| crystal | symmetry | system | measured | theory | remark | result |
|---|---|---|---|---|---|---|
| pyrochlore Nb2Pb2O7 | - | - | - | r2SCAN | doubtful: it includes the strain energy of another functional's geometry | formation energy from the elements -2.29 eV/atom |
| ZnLiPO4 | I-4 | uniaxially strained by +2% along [001], zero transverse strain | - | PBEsol | - | orientationally averaged effective hole mass (harmonic average) 2.797 m_0; E_strained − E_unstrained 1.061 meV atom⁻¹; axial stress under uniaxial loading (tensile positive) 1.870 GPa |
| As2S3 | - | 2D form, in-plane uniaxial ε = +2%, ⊥ shortest lattice translation | - | PBEsol | - | unit cell dimension a 5.814 Å; b 8.687 Å; mean distance to the closest neighbouring atom 2.269 Å; separation of the outermost nuclei along the surface normal 2.533 Å; smallest first-neighbour distance of sulfur 2.265 Å; maximum first-shell bond length around sulfur 2.288 Å |
| In2AlSb3 (indium aluminum antimonide) | C222_1 | - | - | r2SCAN | - | G_VRH 25.61 GPa; Young's modulus (Voigt–Reuss–Hill average) 65.13 GPa; ν (Hill average) 0.271; empirical-model Hv 3.867 GPa; polycrystalline longitudinal sound velocity 3.963 km/s |
| MgGeN2 | P3m1 | - | - | MACE-MPA-0 (machine-learned potential) | without LO-TO splitting | highest Γ-point phonon frequency 786 cm^-1 |
| CrMo3O12 (chromium molybdenum oxide) | Pm | - | - | HSE03 | - | calculated min. direct gap 2.373 eV |
| Ti-Cu compound TiCu | C2/m | - | - | PBE | - | net spin moment 0.16 μB per atom |
| w-BN | P6_3mc | +1.5% (10-10) biaxial strain | unstrained BN (F-43m): volume = 5.91 Å³/atom (diffraction) | LDA | - | volume 5.9 Å3/atom |
| Li2TaNbO6 (lithium tantalum niobium oxide) | Amm2 | +1.5% (100) biaxial strain | - | PBEsol | - | unit cell dimension a 5.587 Å; b 6.661 Å; c 7.652 Å; density 4.475 g/cm3; mean distance to the closest neighbouring atom 1.902 Å; smallest first-neighbour distance of niobium 1.782 Å |
| MnAg | Pm-3m | - | - | RPBE | not the ground state | N(E) within ~0.2 eV of EF 0.593 states/eV per atom; Fermi-surface average of vF 6.358 10⁵ m/s; near-EF spin polarization -42.57 %; highest spin moment of any atom 4.000 μ_B |
| GaS (gallium sulfide) | - | 2D form | - | HSE06@PBE | - | calculated Eg 3.52 eV |
| Mn-Co-Ni compound MnCoNi6 | P4/mmm | +3% (001) biaxial strain | - | MACE-MPA-0 (machine-learned potential) | - | volume 11.5 Å3/atom |
| SbNbS4 | P-6m2 | -1% (0001) biaxial strain | - | PBE+D3(BJ) | - | N(E) within ~0.2 eV of EF 0.612 states/eV per atom |
| BiSbSe3 | R3m | - | - | r2SCAN+D3(BJ) | doubtful: it includes the strain energy of another functional's geometry | formation energy from the elements -0.34 eV/atom |
| CdPbSeTe | R3m | uniaxially strained by +1.6% along [0001], zero transverse strain | - | LDA | - | E_strained − E_unstrained 1.668 meV atom⁻¹; axial stress under uniaxial loading (tensile positive) 1.240 GPa |
| Ca6MnN5 (calcium manganese nitride) | P6_3/mcm | ferromagnetic | - | PBE | doubtful: it includes the strain energy of another functional's geometry | formation energy from the elements -1.09 eV/atom |
| MoSeO4 | P2/m | at 7.5 GPa | - | PBEsol | - | maximum first-shell bond length around selenium 2.064 Å; relative change in volume ΔV/V0 -3.551 % |
| InGaTe2 (indium gallium telluride) | - | 2D form | - | r2SCAN+rVV10 | doubtful | orientationally averaged effective hole mass (harmonic average) 0.259 m_0 |
| Sr | P6_3/mmc | - | - | CHGNet 0.3.0 (machine-learned potential) | without LO-TO splitting | highest Γ-point phonon frequency 87 cm^-1 |
| Sn2GeSi | R3m | +3.6% (0001) biaxial strain | - | GFN1-xTB (tight binding) | - | E_strained − E_unstrained 21.87 meV atom⁻¹; average in-plane stress (tensile positive) 3.661 GPa |
| MnZnSSe | R3m | - | - | LDA | not the ground state | N(E) within ~0.2 eV of EF 0.595 states/eV per atom; Fermi-surface average of vF 2.962 10⁵ m/s; near-EF spin polarization -15.51 %; highest spin moment of any atom 3.972 μ_B |
| Sc3YGaN5 (scandium yttrium gallium nitride) | R3m | - | - | WC | doubtful: the gap is so narrow that the bands may be inverted | orientationally averaged effective hole mass (harmonic average) 0.574 m_0 |
| TiNb2MoN4 (titanium niobium molybdenum nitride) | P-3m1 | -0.5% (0001) biaxial strain | - | PBEsol | - | strain perpendicular to the (0001) plane 0.233 % |
| La4Se3S2O2 | Amm2 | pressure: 0.5 GPa | - | PW91 | - | volume 25.5 Å3/atom |